Simulation summary

formula, symmetry, case, theory, remark, result, experiment
(10-10)-oriented hexagonal MgLiP surface, P-62m, 17.0 Å thick, DFT (PBEsol), -, ionization potential 3.87 eV, -
NbSnS2Se2, P2/m, -, PBE+D3(BJ), -, lattice constant a 5.781 Å; lattice constant b 3.581 Å; lattice constant c 6.535 Å; density 5.324 g/cm³; β of the conventional cell 90.31 °; mean spacing of the layers 5.781 Å, -
trigonal tin(II) iodide, P-3m1, -, SevenNet-l3i5+D3(BJ) (machine-learned potential), -, volume 40.2 Å³/atom, -
Zr4N4Cl3Br, -, sheet, DFT (PBEsol), -, theoretical band gap 1.78 eV, -
wurtzite AlAs, P63mc, "(10-10) surface, 14.0 Å film", rSCAN, doubtful: it includes the strain energy of another functional's geometry, surface energy 0.75 J/m2, -
(110)-oriented tetragonal RbKCl2 surface, P4/mmm, 19.7 Å thick, PBE+D3, -, theoretical band gap 4.76 eV, -
orthorhombic copper(II) selenide, Pmmn, "sheet, layer count 1", DFT-LDA, -, cleavage energy 0.25 J/m2, -
(110)-oriented zinc-blende aluminum antimonide surface, -, 11.0 Å thick, MS2, -, ionization potential 5.12 eV, ionisation energy 5.22 eV ((110) face)
MnFe, Pm-3m, -, DFT (PBEsol), -, volume 10.7 Å³/atom, -
(0001)-oriented α-cobalt surface, -, 8.0 Å thick, MACE-MPA-0 (machine-learned potential), -, surface energy 2.27 J/m2, "Co (β (HCP), P63/mmc): mean surface energy 2.1 J/m²"
fcc iridium, -, "copper at a substitutional site, 1/27 substitution", PW91, doubtful: it includes the strain energy of another functional's geometry, substitution energy 0.74 eV, -
trigonal Na3Cl2I, P-3m1, "substitutional tellurium impurity at the iodine site, 1/4 substitution", PBEsol0, -, theoretical widest gap near the Fermi level 2.305 eV; theoretical gap between filled and empty levels 0.000 eV; largest spin moment on one atom 0.451 μB, -
tetragonal Rh2Ni3Al10, P4/mmm, "neutral vacant aluminum site (next to 6 Al and 4 Ni), 30-atom cell, chemical potentials of the pure elements", PW91, doubtful: it includes the strain energy of another functional's geometry, formation energy 1.18 eV, -
cubic La3YAl4O12, Im-3m, -, PBE0+D3(BJ), doubtful: it includes the strain energy of another functional's geometry, energy of mixing from LaAlO3 and YAlO3 in the Pm-3m structure 3.950 meV/atom, -
(11-20)-oriented rhombohedral Cd2SSe surface, R3m, 6.4 Å thick, DFT (PBEsol), doubtful: it includes the strain energy of another functional's geometry, surface energy 0.40 J/m2, -
orthorhombic Mo2S3Se, Imm2, "substitutional tungsten impurity at the molybdenum site (next to 2 S and 4 Se), 1/8 substitution", rev-vdW-DF2, -, theoretical widest gap near the Fermi level 0.833 eV; theoretical gap between filled and empty levels 0.833 eV, "Mo2S3Se (alloy, P63/mmc): optical gap 1.79 eV (1 layer, photoluminescence)"
(100)-oriented orthorhombic cobalt monoboride surface, Pnma, 7.6 Å thick, DFT-LDA, doubtful: it includes the strain energy of another functional's geometry, surface energy 3.99 J/m2, -
ScGa2Al3N6, Cm, -, DFT (PBEsol), -, electron effective mass 0.45 m_e, -
trigonal TaNb3Se8, P3m1, "neutral interstitial selenium, 36-site supercell", PBE+D3(BJ), -, largest shift of a host atom 0.332 Å, -
orthorhombic PbSnS2, Amm2, -, DFT (PBEsol), -, theoretical widest gap near the Fermi level 0.462 eV; theoretical gap between filled and empty levels 0.462 eV, PbSnS2 (Pnma): optical gap 1.05 eV
rhombohedral HfZrNi2Sn2, R3m, -, DFT-LDA, -, lowest optical phonon at the zone centre (negative if imaginary) 117.1 cm⁻¹, -
InAlSb2, Pmm2, -, DFT (PBE), -, density of states within about 0.4 eV of the Fermi level 0.396 states/eV per atom, -
AgInSn, Cm, -, PET-OMat-S (machine-learned potential), -, lowest optical phonon at the zone centre (negative if imaginary) 34.63 cm⁻¹, -
(010)-oriented monoclinic CSi2N4 surface, P21/m, 4.1 Å thick, non-SCC DFTB (tight binding), -, surface energy 0.97 J/m2, -
tetragonal In3GaN2As2, P-4m2, -, PBE+D3, -, density of states within about 0.4 eV of the Fermi level 0.168 states/eV per atom, -
K2MoO4, C2/m, -, r2SCAN meta-GGA, -, density 3.120 g/cm³; mean distance to the nearest neighbour 2.033 Å; lattice constant a 12.36 Å; lattice constant b 6.051 Å; lattice constant c 7.518 Å; β of the conventional cell 115.6 °, "density 3.105 g/cm³ (monoclinic, X-ray powder diffraction), a = 12.348, b = 6.081, c = 7.538 Å (X-ray diffraction, on the paper's own axes)"
Sn3S4Se2, P3m1, -, PBE+D3, -, formation energy -0.39 eV/atom, -
CuAu-ordered InAlAs2, P-4m2, "neutral In vacancy, under -2.4% of biaxial strain in the (001) plane, 32-atom cell", DFT (PBE), doubtful, net spin moment of the cell 0.038 μB; largest spin moment on one atom 0.002 μB, -
AgCu2Sn, Pmn21, "(100) surface, 4.4 Å film", DFT (PBEsol), -, work function 4.63 eV, -
tetragonal RuNiSi4, P4/mmm, -, MACE-MPA-0 (machine-learned potential), doubtful: it relaxed to a cell whose proportions differ from the given one's by over 8%, elastic constant C44 39.35 GPa, -
H2CdO2, Cm, "Cu substituting for Cd, 1 in 6", DFT (PBEsol), doubtful: the result may have an error that comes from the set-up or the analysis, mean distance from the doped site to its 6 nearest neighbours 2.120 Å, -
trigonal GeSi3C3Sn, P3m1, "neutral antisite silicon on the tin sublattice, 32-atom cell, chemical potentials of the pure elements", DFT (PBEsol), -, formation energy -2.07 eV, -